DFT results

When WGeSi (Cm) is calculated with DFT-r2SCAN, the lattice parameter along the a axis is 7.986 Å, the b lattice parameter is 4.624 Å, the unit-cell parameter c is 12.23 Å and the ∠(a, c) of the conventional cell is 109.0 °.

We ran DFT-PBEsol on NiAs-type CrSb and found that its magnetization M is 1.44 μB per atom.

When the (100) surface of Pb5Se4Te (C2/m) (12.6 Å film) is calculated with HSE06@PBE, the electron affinity χ is 3.80 eV.

When BaSrTi$_2$O$_6$ (R3m, no. 160) is calculated with DFT-PBE, the mean electronic dielectric constant ε$_∞$ is 5.753, the directionally averaged long-wavelength refractive index is 2.398 and the Δn (n$_e$ − n$_o$) is -0.101. Experiment gives Ba0.5Sr0.5TiO3 (alloy, Pm-3m) an electronic permittivity of 5.43 (298 K, square of refractive index, film deposited at 25% OMR, refractive index squared) and a refractive index of 2.37 (film, at 600 nm, 298 K).

We ran HSE06@PBE on the (110) facet of ZnTe (13.1 Å slab) and found that its calculated energy band gap is 2.33 eV. As measured, bulk ZnTe (F-43m) has a band gap of 2.26 eV (298 K).

We ran DFT-PBE on YInSc$_2$AlGaN$_6$ (C2, no. 5) (remark: doubtful) and found that its electron effective mass m* is 0.60 m_e.

When a neutral Se vacancy in RbLuSe$_2$ (R$\bar{3}$m, no. 166) (28-atom cell, μ$_i$ = μ$_i$(pure element)) is calculated with DFT-PBE, the E$_{form}$ is 4.54 eV.

We ran DFT (LDA) on Hf3ZrSe8 (P2/m) and found that its calculated HOMO-LUMO energy gap ΔE$_{HL}$ is 0.062 eV.

When a substitutional Cu impurity at the Mg site in Mg$_2$CdZnO$_4$ (P4/mmm, no. 123) (site fraction 1/8) is calculated with DFT-PBE (remark: doubtful: the moment doesn't fit the electron count, so bands are partly filled on this k-mesh), the net spin magnetisation per cell is 0.792 μB and the maximum local spin moment is 0.460 μB.

When a substitutional Ga impurity at the In site (site 2 of 7) in ordered In$_{0.875}$Al$_{0.125}$N (Pm, no. 6) (site fraction 1/14) is calculated with DFT-PBE, the lattice parameter along the a axis is 6.070 Å, the b lattice parameter is 3.495 Å, the unit-cell parameter c is 11.34 Å, the mean dopant–neighbour distance over the 4 closest atoms is 2.009 Å and the relative variation of the volume per atom is -1.922 %.

We ran DFT-PBEsol on a neutral S vacancy in TlInS2-II (R-3m) (28-atom cell) and found that its mean outward NN displacement Δr around the defect is -0.038 Å and its largest atomic shift in the host crystal is 0.153 Å.

We ran HSE06@PBE on InGaAl2O6(10-10) surface (P-3m1, no. 164) (slab thickness = 5.5 Å) and found that its calculated smallest valence-to-conduction band gap at the same k-point is 3.334 eV.

When B3 TiC is calculated with DFT-HSE06, the calculated energy band gap is 1.10 eV.

When a 2D sheet of ScNbPTe$_2$ (R3m, no. 160) (3 layers thick) is calculated with PBE+D3(BJ), the cleaving energy is 0.63 J/m².

We ran Stillinger-Weber (force field) on the (11$\bar{2}$0) facet of ordered Cd$_{0.5}$Zn$_{0.5}$Se (P3m1, no. 156) (8.4 Å slab) and found that its surface energy per unit area is 0.83 J/m².

When HfN (Immm, no. 71) is calculated with PET-MAD-S 1.6 (machine-learned potential), the cell volume per atom is 11.6 Å^3/atom. In experiments on HfN (Fm-3m), the volume is 11.53 Å³/atom (diffraction).